DFT results

WC gives UAs (space group P6₃/mmc) (remark: doubtful: it includes the strain energy of another functional's geometry) an energy relative to the Pm-3m structure of 441.1 meV/atom. HSE12s gives XA-type Fe₂CoSi (+1% biaxial strain parallel to (001)) a calculated band gap of 0.00 eV. optPBE-vdW predicts that InScSe₂ (space group P4/mmm) has a volume of 24.5 Å³ per atom. rev-vdW-DF2 predicts that AlB5N5As (space group P-6m2) has a hole mass (harmonic mean over directions) of 0.127 m_e and a median energy of the optical transitions of 3.751 eV. DFT-LDA predicts that AuSnSb (space group P4̄3m) (remark: doubtful: it includes the strain energy of another functional's geometry) has an energy relative to the F-43m order of 3.764 meV/atom. DFT (PBEsol) predicts that MnBiO4 (space group I41/amd) (spins parallel) has a net moment of 0.33 μB per atom. HSE06 hybrid DFT predicts that Mg₂Hg₂SSe₃ (space group R3m) (+0.75% uniaxial deformation along [11̄00]) has a calculated band gap of 0.92 eV. r2SCAN meta-GGA gives SnGeSc4S8 (space group R3m) (on the lattice of SnGeSc4Se8) a hole mass (harmonic mean over directions) of 1.265 m_e. BEEF-vdW predicts that BaRu2Ge2 (space group Fddd) has a calculated band gap of 0.00 eV. vdW-DF-cx predicts that NiZn₂In (space group P6₃/mmc) has a density of states within about 0.2 eV of the Fermi level of 0.290 states/eV per atom. rVV10 predicts that NbCoSe2 (space group P-4m2) (+3.6% biaxial strain in the (001) plane) (remark: doubtful) has a magnetocrystalline anisotropy (positive for an easy axis) of -0.039 meV/atom. DFT (PBEsol) predicts that BiO₂ (space group C2/c) (-3% biaxial strain parallel to (100)) has a volume of 13.6 Å³ per atom. In the lab, unstrained BiO2 (C2/c) shows a volume of 13.98 Å³/atom (diffraction).